Computed values

diindium trisulfide (In2S3) [R-3m], biaxially strained by -1.5% in the (0001) plane / LDA / calculated energy gap: 0.37 eV; vs measured: unstrained In2S3 (beta, tetragonal, I41/amd): band gap 2.0 eV (single crystal, optical absorption)
GeSi2C2Sn [P3m1], +3.6% (0001) biaxial strain, out-of-plane dimension fixed / PBE+D3(BJ) / calculated energy gap: 0.00 eV
Sr2AgO4 [I4/mmm] / revTPSS / calculated energy gap: 0.00 eV
Bi2Sb2SeTe5, isolated sheet / PBEsol / calculated energy gap: 0.75 eV
copper dibromide (CuBr2) [C2/m], biaxially strained by -1.6% in the (001) plane / GFN1-xTB (tight binding) (remark: doubtful: it relaxed to a cell whose proportions differ from the given one's by over 8%) / calculated energy gap: 0.00 eV
CuNi2Sn [Fm-3m] / PBE / calculated energy gap: 0.00 eV
Li4SbTaO6 [C2] / PBE0@PBE / calculated energy gap: 4.69 eV
Ge4S2SeTe [Pm], biaxially strained by +1% in the (001) plane / HSE06@PBE / calculated energy gap: 1.15 eV
Tl2VCS [P-6m2], moments aligned ferromagnetically / PW91 / calculated energy gap: 0.00 eV
HfN [P63/mmc], at 5 GPa / PBE / calculated energy gap: 0.00 eV; vs measured: HfN (Fm-3m) at ambient pressure: band gap 0 eV (a metal, no gap)
Cd2AsCl, sheet / HSE06 / calculated energy gap: 0.54 eV
W2SSe2Te [P3m1], ordered, space group P3m1, 9% unlike pairs / HSEsol (remark: doubtful: a label or description may not fit the structure that was computed) / calculated energy gap: 1.04 eV
YInAlN3 [P4mm], at 12 GPa / WC / calculated energy gap: 0.00 eV
Ga2PAs [R-3m] / PBE+SOC / calculated energy gap: 0.00 eV; vs measured: Ga2PAs (alloy, F-43m): band gap 2.0 eV (300 K)
PtIr3Si4 [P4mm], keeping the PtNi3Si4 lattice / PBE / calculated energy gap: 0.00 eV
WReSSe3, isolated sheet, both in-plane lattice constants changed by -1.5% / WC / calculated energy gap: 0.00 eV